DFT results

We ran HSE06+D3 on a neutral vacancy on the hafnium sublattice in HfZrS2Se2 (P2_1/m, No. 11) (supercell of 24 atoms) and found that its theoretical widest band gap in the vicinity of the Fermi level is 1.472 eV and its theoretical occupied-unoccupied gap is 1.472 eV.
We ran optB86b-vdW on MgBi2O4 (C2/m, No. 12) and found that its theoretical widest band gap in the vicinity of the Fermi level is 2.202 eV and its theoretical occupied-unoccupied gap is 2.202 eV.
When a neutral Li interstitial in SrSnF6 (P312) (24-atom cell) is calculated with PBEsol, the theoretical widest band gap in the vicinity of the Fermi level is 5.012 eV and the theoretical occupied-unoccupied gap is 0.000 eV.
When arsenic incorporated on the selenium sublattice (site 1 of 2) in Ag2Ga2Se3Po (C2, No. 5) (1/12 substitution) is calculated with HSE06 (remark: doubtful), the theoretical widest band gap in the vicinity of the Fermi level is 0.414 eV and the total spin moment ms of the cell is 1 Bohr magnetons.
We ran HISS on Mg substituting for Li in LiCN (Pnma) (1 in 16) and found that its theoretical widest band gap in the vicinity of the Fermi level is 6.878 eV, its theoretical occupied-unoccupied gap is 1.042 eV, its total spin moment ms of the cell is 1 Bohr magnetons and its maximum local spin moment is 0.056 Bohr magnetons.
When a neutral vacancy on the iodine sublattice (next to 1 Ge) in Cs2GeI4 (I4/mmm, No. 139) (supercell of 35 atoms) is calculated with vdW-DF-cx, the theoretical widest band gap in the vicinity of the Fermi level is 1.131 eV and the theoretical occupied-unoccupied gap is 0.000 eV.
We ran DD-RSH-CAM on CaPbHf2O6 (Imm2, No. 44) and found that its theoretical widest band gap in the vicinity of the Fermi level is 5.212 eV and its theoretical occupied-unoccupied gap is 5.212 eV.
We ran LDA on aluminum incorporated on the zinc sublattice (site 5 of 5) in Mg3Zn5S7Se (P3m1, No. 156) (1/15 substitution) and found that its theoretical widest band gap in the vicinity of the Fermi level is 1.468 eV and its theoretical occupied-unoccupied gap is 0.000 eV.
We ran HSEsol on a neutral vacancy on the potassium sublattice in K2NaInP2 (C2/c, No. 15) (supercell of 24 atoms) and found that its theoretical widest band gap in the vicinity of the Fermi level is 1.760 eV and its theoretical occupied-unoccupied gap is 0.000 eV.
We ran HSE06 on a neutral Pt-on-Ni antisite (site 1 of 3) in PtNi3O6 (R3) (40-atom cell) and found that its theoretical widest band gap in the vicinity of the Fermi level is 1.408 eV, its theoretical occupied-unoccupied gap is 1.408 eV, its total spin moment ms of the cell is 0.000 Bohr magnetons and its maximum local spin moment is 1.715 Bohr magnetons.
We ran r2SCAN on sulfur incorporated on the oxygen sublattice in BaCuO6I (P312, No. 149) (S doping level: 2.08%) and found that its theoretical widest band gap in the vicinity of the Fermi level is 0.713 eV and its theoretical occupied-unoccupied gap is 0.713 eV.
When Te substituting for Br in CuAs7PS7Br (P21/c) (1 in 4) is calculated with HSE06+D3(BJ), the theoretical widest band gap in the vicinity of the Fermi level is 1.669 eV and the theoretical occupied-unoccupied gap is 0.000 eV.
When Li substituting for Bi (site 2 of 2) in GeBi4Te7 (P-3m1) (25% Li) is calculated with r2SCAN+rVV10, the theoretical widest band gap in the vicinity of the Fermi level is 0.348 eV and the theoretical occupied-unoccupied gap is 0.000 eV. Experiment gives undoped GeBi4Te7 (layered, alternating Bi2Te3 quintuple and GeBi2Te4 septuple layers, PbBi4Te7 type, P-3m1) a band gap of 0.17 eV (single crystal, 23 K, ARPES).
When chlorine incorporated on the sulfur sublattice (site 2 of 3) in Re2S3Te (P-1, No. 2) (1/18 substitution) is calculated with HSE06+D3(BJ), the theoretical widest band gap in the vicinity of the Fermi level is 1.075 eV, the theoretical occupied-unoccupied gap is 1.075 eV, the total spin moment ms of the cell is 1 Bohr magnetons and the maximum local spin moment is 0.623 Bohr magnetons.
When bismuth incorporated on the antimony sublattice (site 2 of 2) in SbS2 (C2/m, No. 12) (1/12 substitution) is calculated with HSE06+D3(BJ), the theoretical widest band gap in the vicinity of the Fermi level is 1.537 eV and the theoretical occupied-unoccupied gap is 1.537 eV.
We ran r2SCAN on CdHgZn6Se8 (P-42m) and found that its theoretical widest band gap in the vicinity of the Fermi level is 1.326 eV and its theoretical occupied-unoccupied gap is 1.326 eV.
When tetragonal zircon bismuth vanadium tetraoxide is calculated with rVV10, the theoretical widest band gap in the vicinity of the Fermi level is 2.514 eV and the theoretical occupied-unoccupied gap is 2.514 eV.
We ran r2SCAN on the neutral chlorine self-interstitial in K2NaSbCl6 (R3, No. 146) (supercell of 30 atoms) and found that its theoretical widest band gap in the vicinity of the Fermi level is 2.975 eV and its theoretical occupied-unoccupied gap is 0.365 eV.
We ran HSE06 on S substituting for N (next to 1 Al, 3 Sc and 2 Y) in YSc4AlN6 (Cm) (1 in 12) and found that its theoretical widest band gap in the vicinity of the Fermi level is 1.141 eV and its theoretical occupied-unoccupied gap is 0.000 eV.
When carbon incorporated on the silicon sublattice in zirconium(IV) silicate (I4_1/amd, No. 141) (C doping level: 25%) is calculated with r2SCAN0, the theoretical widest band gap in the vicinity of the Fermi level is 7.133 eV and the theoretical occupied-unoccupied gap is 7.133 eV. In experiments on undoped ZrSiO4 (body-centred tetragonal, I41/amd), the band gap is 6.5 eV (approximate).
When stannite CZGeSe is calculated with r2SCAN-L, the theoretical widest band gap in the vicinity of the Fermi level is 0.274 eV and the theoretical occupied-unoccupied gap is 0.000 eV. When Cu2ZnGeSe4 (phase not stated) is measured, the band gap is 1.63 eV (direct).
We ran HSE06 on FrK2NbO4 (I-42m) and found that its theoretical widest band gap in the vicinity of the Fermi level is 5.144 eV and its theoretical occupied-unoccupied gap is 5.144 eV.
When CdHgZn2Te4 (Pmm2, No. 25) is calculated with DD-r2SCANH, the theoretical widest band gap in the vicinity of the Fermi level is 1.486 eV and the theoretical occupied-unoccupied gap is 1.486 eV.
We ran DD-RSH-CAM on the neutral silver self-interstitial in KAgZrF6 (P312, No. 149) (supercell of 27 atoms) and found that its theoretical widest band gap in the vicinity of the Fermi level is 4.652 eV, its theoretical occupied-unoccupied gap is 3.451 eV, its total spin moment ms of the cell is 1 Bohr magnetons and its maximum local spin moment is 0.147 Bohr magnetons.
We ran HSE06 on a neutral vacancy on the platinum sublattice in a sheet of AcPtI (supercell of 24 atoms) and found that its theoretical widest band gap in the vicinity of the Fermi level is 0.203 eV and its theoretical occupied-unoccupied gap is 0.203 eV.
We ran TASK on Sc substituting for Gd (site 1 of 3) in monoclinic Gd2O3 (C2/m) (16.7% Sc) and found that its theoretical widest band gap in the vicinity of the Fermi level is 4.796 eV and its theoretical occupied-unoccupied gap is 4.796 eV. As measured, Gd2O3 (C2/m) has an optical gap of 5.1 eV (roughly, at an unstated temperature, by electron energy-loss spectroscopy, on a thinned polycrystal).
We ran TM on orthorhombic lanthanum indium oxide and found that its theoretical widest band gap in the vicinity of the Fermi level is 3.014 eV and its theoretical occupied-unoccupied gap is 3.014 eV.
We ran optPBE-vdW on a neutral vacancy on the manganese sublattice in a sheet of Mg2MnI6 (supercell of 36 atoms) and found that its theoretical widest band gap in the vicinity of the Fermi level is 1.339 eV and its theoretical occupied-unoccupied gap is 0.000 eV.
We ran HSE06 on lead incorporated on the indium sublattice in InGa2As3 (P1, No. 1) (1/6 substitution) and found that its theoretical widest band gap in the vicinity of the Fermi level is 0.546 eV and its theoretical occupied-unoccupied gap is 0.000 eV.
We ran HSE06 on neutral antisite mercury on the zinc sublattice (next to 3 S and 1 Te) in HgZn3STe3 (P3m1, No. 156) (supercell of 32 atoms) and found that its theoretical widest band gap in the vicinity of the Fermi level is 0.310 eV and its theoretical occupied-unoccupied gap is 0.310 eV.
When MgCdS2 (P-4m2, No. 115) is calculated with RS-DDH, the theoretical widest band gap in the vicinity of the Fermi level is 3.635 eV and the theoretical occupied-unoccupied gap is 3.635 eV.
When a neutral vacancy on the arsenic sublattice in SrBiAsO5 (P-1, No. 2) (supercell of 32 atoms) is calculated with r2SCAN (remark: doubtful), the theoretical widest band gap in the vicinity of the Fermi level is 2.230 eV.